rhombohedral Zn5Si (R32) by DFT-PBE → average volume per atom 16 A^3/atom
trigonal Mo2S3Te (P3m1) by DFT (LDA) → calculated direct band gap 1.075 eV
tetragonal PbSnO3 (P4mm) by DFT (r2SCAN) → CBM effective mass 0.28 m_0
PdMg (P4/mmm) by PET-MAD-S 1.6 (machine-learned potential) (remark: doubtful: it relaxed to a cell whose proportions differ from the given one's by over 8%) → ΘD (elastic) 283.5 K
costibite CoSbS, at 2.5 GPa by DFT-PBEsol → longest S–neighbour distance in the first coordination sphere 2.535 Å, volume strain εV -1.792 %
CdZnSSe (P3m1), +3.38% shear strain between [0001] and [11-20] by DFT-PBE → ΔE vs. the undeformed cell 1.570 meV atom⁻¹, tangential stress 0.599 GPa
Pb2ScVO6 (Amm2) by RPBE → formation energy -2.1 eV per atom
YYbAl2O6 (P-3m1), +1.2% shear strain between [1-100] and [0001] by DFT-PBEsol → mean nearest-neighbour (NN) spacing 1.925 Å, shortest Y–neighbor distance in the first coordination shell 2.228 Å, longest Y–neighbour distance in the first coordination sphere 2.239 Å
orthorhombic TiAl2 (Cmmm), +1% uniaxial strain along [010] by DFT-PBE → longest Al–neighbour distance in the first coordination sphere 2.916 Å, mean transverse strain ε_trans -0.220 %
rock-salt ScSe (Fm-3m) by DFT (r2SCAN) → average volume per atom 20 A^3/atom [experimental value: volume 20.09 Å³/atom (diffraction)]
tetragonal ZnSnO2 (I4mm) by DFT (LDA) (remark: without LO-TO splitting) → highest phonon wavenumber at q = 0 (without LO–TO splitting) 541 cm^-1
orthorhombic LiGePO5 (Pnma) by CHGNet 0.3.0 (machine-learned potential) → average volume per atom 10 A^3/atom
trigonal Mg4Se3Te (P3m1) by DFT-PBE → formation energy -1.1 eV per atom
trigonal Sc2InN3 (P-3m1) by TPSS → direction-averaged hole mass mh (harmonic mean) 0.408 m_0
trigonal MgCd3Zn2Te6 (P3m1), -2% biaxial strain in the (0001) plane by SevenNet-l3i5+D3(BJ) (machine-learned potential) → ΔE vs. the undeformed cell 5.965 meV atom⁻¹, average of the two in-plane principal stresses (tension taken as positive) -1.513 GPa
Ga2Al3Sb5 (Cm), -1.5% biaxial strain in the (001) plane by GLLB-SC → CBM effective mass 0.17 m_0